{"formula": "rhombohedral LaAlO3", "sg": "R-3c", "case": "+1.6% biaxial strain in the (10-10) plane", "xc": "HSE06", "calculated E_g [eV]": 5.13, "lab value": "unstrained LaAlO3 (R-3c): band gap 5.6 eV (single crystal, optical measurement)"}
{"formula": "tetragonal In2AsSb", "sg": "P-4m2, #115", "xc": "LDA", "enthalpy of formation [eV atom⁻¹]": -0.12}